crystal  space group  system  theory  remark  result  expt.
hexagonal ZnTe  P63mc, hexagonal  -  bond-order (force field)  -  volume 27 Å³ per atom  volume 27.59 Å³/atom (diffraction)
RuIr  P-3m1  (10-10) surface, 4.7 Å film  GGA-PBE  -  density of states within about 0.2 eV of the Fermi level 1.056 states/eV per atom  -
tetragonal Rb2KTaO8 (rubidium potassium tantalum oxide)  I-42m, tetragonal  Va(Rb)^0 defect, 24-atom cell, from the pure elements  AM05  doubtful: it includes the strain energy of another functional's geometry  formation energy 3.7 eV  -
trigonal ordered Hf1.5Zr1.5C2N  P321, trigonal  -  GGA-PBEsol  -  density of states within about 0.4 eV of the Fermi level 0.302 states/eV per atom; energy of mixing from HfZrN2 and HfZrC2 in the P-6m2 structure 20.26 meV/atom  -
hexagonal Hf5ZrN6 (hafnium zirconium nitride)  P-6m2, hexagonal  Va(N)^0 defect (site 2 of 3), 48-atom cell, from the pure elements  PET-OMat-S (machine-learned potential)  -  formation energy 3.5 eV  -
orthorhombic Li4GeS2O2  Cmcm, orthorhombic  -  GGA-PBE  -  static dielectric constant 41  -
tetragonal ThRhSi3 (thorium rhodium silicide)  I4mm, tetragonal  (100) surface plane, 8.5 Å film  GGA-PBEsol  doubtful  density of states within about 0.2 eV of the Fermi level 0.309 states/eV per atom  -
rhombohedral TiTaC2 (titanium tantalum carbide)  R-3m, rhombohedral  -  GGA-PBEsol  -  formation energy -0.8 eV per atom  -
trigonal MgCuZnO3 (magnesium copper zinc oxide)  P3m1, trigonal  (11-20) surface plane, 4.8 Å film  GGA-PBEsol  -  work function 4.9 eV  -
Au2Al  -  (001) film, about 9 Å thick, with In for the outermost Au  GGA-PBEsol  -  mean distance to the nearest neighbour 2.778 Å; height between the outermost atoms 8.146 Å; distance from a replaced site to the nearest atom of the rest of the film 3.103 Å  -
cubic ordered Al0.75Ga0.25N  P-43m, cubic  -  HSE06@PBE  -  calculated band gap 4.6 eV  Al0.75Ga0.25N (alloy, P63mc): band gap 5.2 eV (film, doped, 295 K, photoluminescence)
monoclinic WP2  -  -  r²SCAN  -  calculated band gap 0.0 eV  WP2 (Cmc21): band gap 0 eV (a metal, no gap)
rhombohedral RuNiGe4 (ruthenium nickel germanide)  R-3m, rhombohedral  (11-20) surface plane, 6.1 Å film  GGA-PBEsol  -  density of states within about 0.2 eV of the Fermi level 0.506 states/eV per atom  -
hexagonal intermetallic Rb3Bi  P63/mmc, hexagonal  (0001) surface plane, 11.6 Å film  optB86b-vdW  -  electron affinity 2.3 eV  -
B2 LuAu  Pm-3m, cubic  (110) surface plane, 12.3 Å film  GGA-PBEsol  -  work function 3.6 eV  -
In2BAs3  Imm2  -  PW91  -  formation energy 0.0 eV per atom  -
orthorhombic ordered SnS1.5Se0.5  Pmc21, orthorhombic  freestanding sheet, 2 layers  rSCAN  doubtful  ionization potential 6.5 eV  -
trigonal TaMoN2 (tantalum molybdenum nitride)  P3m1, trigonal  Mo(Ta)^0 defect (site 1 of 2), 32-atom cell  GGA-PBEsol  -  mean outward shift of the defect site's first shell of neighbours 0.003 Å; largest shift of a host atom 0.037 Å  -
anatase-type IrO2  -  (110) surface plane, 5.5 Å film  GGA-PBEsol  -  ionization potential 5.6 eV  -
B2 NiAl  Pm-3m  neutral Al-on-Ni antisite, 32-atom cell  LDA  -  density of states within about 0.4 eV of the Fermi level 0.367 states/eV per atom  -
Zr2AlC MAX phase  P63/mmc, hexagonal  Zr(Al)^0 defect, 32-atom cell, from the pure elements  LAK  doubtful: it includes the strain energy of another functional's geometry  formation energy 1.2 eV  -
zincblende InSb  -  Si(In) defect, 1 in 16  GGA-PBEsol  doubtful  substitution energy 0.9 eV  -
trigonal NbWSe2Te2  P3m1, trigonal  As(Se) defect (next to 3 Nb), 1 in 8  PET-OMat-S (machine-learned potential)  doubtful: it includes the strain energy of another functional's geometry  substitution energy 1.4 eV  -
orthorhombic Pb2FeNbO6 (lead iron niobium oxide)  Pmm2, orthorhombic  -  PBEsol+U  not the ground state  calculated widest gap near the Fermi level 0.732 eV; calculated gap between filled and empty levels 0.732 eV  PbFe0.5Nb0.5O3 (perovskite, Cm): band gap 2.67 eV (ceramic)